First-principles data

| Compound | Symmetry | Case | Method | Remark | Result | observed |
|---|---|---|---|---|---|---|
| intermetallic MgYAuSn | F-43m | - | LDA | doubtful: it includes the strain energy of another functional's geometry | formation energy per atom -0.63 eV per atom | - |
| Mg3Sb2 | P-3m1 | on the lattice of Mg3Bi2 | mBJ | - | theoretical lowest direct bandgap 1.406 eV | - |
| AgGaSSe | P-6m2 | - | r²SCAN+D3(BJ) | - | mean density of states in a window of roughly ±0.2 eV centred on EF 0.396 states/eV per atom | - |
| LaLuO2S | P3m1 | +1.5% biaxial strain in the (0001) plane, other dimensions held | PW91 | - | theoretical energy gap 2.66 eV | - |
| HfCl4 | P2/c | - | PET-OMAD-S+D3(BJ) (machine-learned potential) | - | volume per atom 25.4 Å³ per atom | volume 27.35 Å³/atom (diffraction) |
| lithium tantalum oxide (LiTaO3) | R-3c | uniaxially strained by -0.75% along [1-100] | SevenNet-l3i5 (machine-learned potential) | without LO-TO splitting | highest-frequency Γ mode without LO–TO splitting 888 cm-1 | - |
| titanium germanide (TiGe2) | I4/mmm | - | GGA-PBE | - | mean density of states in a window of roughly ±0.2 eV centred on EF 0.918 states/eV per atom; Fermi velocity averaged over the Fermi surface 4.232 10⁵ m/s; relative energy E_rel (reference: Fddd structure) 165.4 meV per atom | - |
| Zn2SnGeN4 | Pc | - | r²SCAN+D3(BJ) | - | min. optical phonon freq. at Γ (imag. as negative) 107.6 cm-1 | - |
| HfSnGe2O8 | I-4 | uniaxially strained by +0.8% along [001] | GGA-PBEsol | - | total energy per atom referenced to zero strain 0.360 meV per atom; σ_uniaxial (tensile > 0) 1.741 GPa | - |
| Al2AsSb | Cm | ordered Cm structure with 61% unlike-atom pairs | r²SCAN | doubtful: it includes the strain energy of another functional's geometry | formation energy per atom -0.42 eV per atom | - |
| manganese rhodium nitride (Mn3RhN) | Pm-3m | under 6 GPa pressure | GGA-PBEsol | - | mean density of states in a window of roughly ±0.2 eV centred on EF 1.192 states/eV per atom | - |
| α-FeSO4 | - | AFM, alternating (010) planes | revPBE | doubtful: it includes the strain energy of another functional's geometry | E − EFM (reference started ferromagnetic) -16.01 meV per Fe atom | - |
| rock-salt ZrN | Fm-3m | (001) plane strained biaxially by +2.4%, remaining dimensions unchanged | GGA-PBEsol | without LO-TO splitting | highest-frequency Γ mode without LO–TO splitting 493 cm-1 | - |
| Na2Mg5Sn3 | I4/mmm | +2.25% biaxial strain in the (001) plane | TPSS | - | theoretical energy gap 0.00 eV | - |
| TaMoS2Te2 | P-6m2 | uniaxially strained by -0.8% along [0001] | rev-vdW-DF2 | - | theoretical energy gap 0.00 eV | - |
| SrCdDySbO6 | F-43m | - | SevenNet-0 (machine-learned potential) | - | volume per atom 14.6 Å³ per atom | - |
| ScVPSb | P63mc | under 5 GPa pressure | SCAN | doubtful | mean density of states in a window of roughly ±0.2 eV centred on EF 0.265 states/eV per atom | - |
| InH2F | P4/mmm | - | r²SCAN | - | lattice constant a 3.753 Å; cell length c 4.290 Å; ρ 3.733 g/cm3; mean nearest-neighbour (NN) spacing 1.944 Å; shortest H–neighbor distance in the first coordination shell 1.876 Å; distance from hydrogen to the furthest atom in its first coordination sphere 1.876 Å | - |
| zirconium molybdenum nitride (ZrMoN2) | P-3m1 | - | PET-OMAD-S (machine-learned potential) | - | formation energy per atom -1.02 eV per atom | - |
| Pb3SnTi2O9 | P4/mmm | - | B3LYP | - | theoretical energy gap 3.28 eV | - |
| marcasite RuP2 | - | uniaxially strained by +2% along [100] | r²SCAN | - | CBM effective mass 0.62 m0 | - |
| rammelsbergite (NiAs2) | Pnnm | +2.4% uniaxial strain along [010] | PET-OMat-S (machine-learned potential) | - | volume per atom 16.7 Å³ per atom | unstrained NiAs2 (Pnnm): volume 16.29 Å³/atom (diffraction) |
| BaPbHfZrO6 | I-4 | - | r²SCAN | doubtful | CBM effective mass 0.46 m0 | - |
| Pd2SiO4 | Fd-3m | - | MS2 | doubtful: it includes the strain energy of another functional's geometry | formation energy per atom -1.07 eV per atom | - |
| Ni2HgSi | P4/mmm | at 16 GPa | PET-OMat-S (machine-learned potential) | - | min. optical phonon freq. at Γ (imag. as negative) 92.12 cm-1 | - |
| cubic CoPb2TeO6 | - | - | GGA-PBE | not the ground state | mean density of states in a window of roughly ±0.2 eV centred on EF 0.655 states/eV per atom; spin polarization near the Fermi level -99.40 %; max. atomic spin moment ms 2.531 μ_B | CoPb2TeO6 (P21/c): ordered moment 2.43 μB (for Co, at 5 K, by neutron diffraction, on a powder) |
| nickel gallium telluride (NiGa2Te4) | P-42m | - | PET-OMat-S (machine-learned potential) | - | compression modulus 31 GPa | - |
| tetragonal SnO | - | +1.5% equibiaxial strain in (001) | PBEsol+D3(BJ) | without LO-TO splitting | highest-frequency Γ mode without LO–TO splitting 452 cm-1 | - |
| hcp Pt | P63/mmc | - | PBE+rVV10L | - | volume per atom 15.6 Å³ per atom | Pt (Fm-3m): volume 15.09 Å³/atom (diffraction) |
| Bi2Mn2O3Se2 | I4/mmm | +2% uniaxial strain along [100] | LDA | not the ground state | magnetic moment 0.93 Bohr magnetons per atom | - |
| γ-GaSe | R3m | +1.5% biaxial strain in the (0001) plane | LDA | - | volume per atom 24.1 Å³ per atom | unstrained GaSe (P63/mmc): volume 24.13 Å³/atom (diffraction) |
| chromium bromide (CrBr3) | - | 2D slab, biaxial strain ε∥ = +1% | GGA-PBE | - | E_vac − E_VBM 6.33 eV | - |